Simulation summary

[HSE06] Pt3V(0001) surface in P63/mmc, 4.5 Å slab: computed VBM–CBM gap = 0.00 eV
[r²SCAN+D3(BJ)] VMo3S2Se6 in Pm: mean atomic volume = 19.6 Å^3/atom
[PBEsol] Al8C3N4 in R-3m, P_C (6-fold site), 1 out of 9: density of states within about 0.4 eV of the Fermi energy = 0.129 states/eV per atom
[rev-vdW-DF2] Ga2PdRu, film with its surfaces parallel to the (110) planes, roughly 9 Å in thickness, outermost Ga sites occupied by Sn: work function φ = 4.41 eV
[r²SCAN] In3BP4 in Pmm2: hole effective mass m_h* harmonically averaged over directions = 0.175 m0, VRH shear modulus G = 39.71 GPa, isotropic Young's modulus in the Voigt–Reuss–Hill (VRH) scheme = 101.9 GPa, Poisson's ratio (Hill) = 0.283, polycrystalline P-wave velocity = 5.340 km s⁻¹, polycrystalline shear wave velocity = 2.937 km s⁻¹
[PBEsol] PdPtLa2(11-20) surface in R-3m, 6.3 Å slab: density of states within about 0.2 eV of the Fermi energy = 0.684 states/eV per atom
[HSE06] TaSiC2 in R3m: density of states within about 0.4 eV of the Fermi energy = 0.230 states/eV per atom
[PBEsol] Ni3Ba in P63/mmc: B_0 = 81 GPa
[HSE06] Ca6SeTeS4 in C2: computed VBM–CBM gap = 2.93 eV
[rSCAN] ScOCl, Br substituting for Cl in a sheet, 1 in 8: computed largest eigenvalue gap in the neighborhood of the Fermi level = 4.344 eV, computed HOMO-LUMO gap = 4.344 eV
[r²SCAN] double perovskite WMnCa2O6 (remark: not the ground state): lattice constant a = 5.434 Å, lattice parameter b = 5.656 Å, cell parameter along the c axis = 9.463 Å [measured: a = 5.462 Å (295 K, neutron powder diffraction, on the paper's own axes)]
[HSE06] AgPd2RhMg4 in R-3m, neutral Va_Rh, 32-atom supercell: density of states within about 0.4 eV of the Fermi energy = 0.317 states/eV per atom
[HSE06] Au4Ag7 in P-6m2: density of states within about 0.4 eV of the Fermi energy = 0.250 states/eV per atom
[r²SCAN+SOC] PtGe2(1 1 0) surface in Pnnm, 4.2 Å slab: density of states within about 0.4 eV of the Fermi energy = 0.703 states/eV per atom
[HSE06] Mo3S3I in R-3, neutral S_i, 28-atom supercell: density of states within about 0.4 eV of the Fermi energy = 0.319 states/eV per atom
[HSE06] HfY2N3 in I4/mmm, neutral Va_Hf, 30-atom supercell: density of states within about 0.4 eV of the Fermi energy = 0.094 states/eV per atom
[PBEsol] ZnAu3Y4 in P4/mmm: mean atomic volume = 22.2 Å^3/atom
[PBEsol] Cu2RhBa2 in R-3m, Ni_Cu, 1 out of 14: substitution energy E_sub = -0.18 eV
[r²SCAN] HgCd5S3Se3 in Cm, In_Cd (site 1 of 5), 1 out of 15: substitution energy E_sub = 0.73 eV
[PBEsol] AlGa5N3As3(10-10) surface in P31m, 5.3 Å slab: surface energy σ = 0.36 J m⁻²
[HSE06] SrHOI in P63mc, neutral O_i, 32-atom supercell, referenced to the pure elements: formation energy = 0.48 eV
[r²SCAN] GaAl3Y2La2 in P-4m2: density ρ = 4.980 g/cm^3, ⟨d_NN⟩ = 3.197 Å, lattice constant a = 5.223 Å, cell parameter along the c axis = 7.410 Å, average nearest-neighbor distance around Al (CN = 8) = 3.205 Å, average nearest-neighbor distance around Ga (CN = 8) = 3.194 Å
[HSE06] roquesite (InCuS2): computed VBM–CBM gap = 1.29 eV [measured: band gap 1.54 eV (direct)]
[HSEsol] L1₂-ordered AgPt3(3 1 1) surface, 4.8 Å slab: work function φ = 5.61 eV